Computed values

Q: What does PBEsol give for GaAl2P2As (space group P3m1)?
A: The cell volume per atom is 21.1 Å³ per atom.

Task: estimate the EAM (force field) result for fcc Au.
Answer: cell volume per atom 17.0 Å³ per atom
In experiments on Au (Fm-3m), the volume is 16.88 Å³/atom (293 K, diffraction).

Task: estimate the PBE result for B1 CaS.
Answer: Voigt-Reuss-Hill Poisson ratio ν_VRH 0.220, polycrystalline longitudinal sound velocity 6.532 km s⁻¹, transverse wave speed c_T in a polycrystalline solid 3.913 km s⁻¹ and Debye temperature from elastic constants 450.9 K

Q: What does LDA give for stishovite (SiO2) (space group P42/mnm)?
A: The effective mass of electrons is 0.47 m_0.
As measured, SiO2 (amorphous) has an electron mass of 0.5 m_e (film, tunnelling effective mass, thermally grown thin oxide, Fowler-Nordheim tunnelling).